Measurements on NaFeO2 (R-3m) find a saturation moment per atom of 1.25 μB (in a saturating field, pulsed-field magnetization to 25 T). According to r2SCAN+U, sodium iron oxide (NaFeO₂) (I-4) has a magnetic moment of 0.14 μB per atom. According to GGA-PBE, U2IrGa3 (Pmma) has a magnetic moment of 0.68 μB per atom. At the r2SCAN+U level, rubidium nickel palladium fluoride (Rb₄NiPd₃F₁₂) (R-3m) shows a magnetic moment of 0.00 μB per atom. According to r²SCAN, scandium rhodium boride (Sc₂Rh₆B) (Fm-3m) has a magnetic moment of 0.00 μB per atom. Experimentally, GdH3O3 (P63/m) has a saturation moment per atom of 0.9986 μB (powder, in a saturating field, 2 K, SQUID magnetisation). At the r2SCAN+rVV10 level, GdH₃O₃ (P2₁) shows a magnetic moment of 0.00 μB per atom. At the r²SCAN level, sodium thallium iron oxide (NaTl₂Fe₃O₆) (P1) shows a magnetic moment of 0.00 μB per atom. According to r²SCAN, scandium aluminum selenide (ScAlSe₃) (C2/m) has a magnetic moment of 0.00 μB per atom. According to r²SCAN, zirconium molybdenum phosphide (ZrMoP₄) (Cm) has a magnetic moment of 0.00 μB per atom. According to r²SCAN, famatinite-type Cu₃SbSe₄ has a magnetic moment of 0.00 μB per atom. According to r2SCAN+rVV10, CrIMnSeTe (Pnma) has a magnetic moment of 1.60 μB per atom. According to GGA-PBE, intermetallic HfTaMo₄ (F-43m) has a magnetic moment of 0.00 μB per atom. At the r²SCAN level, intermetallic Li₃OsIr₂ (P6₃/mmc) shows a magnetic moment of 0.00 μB per atom.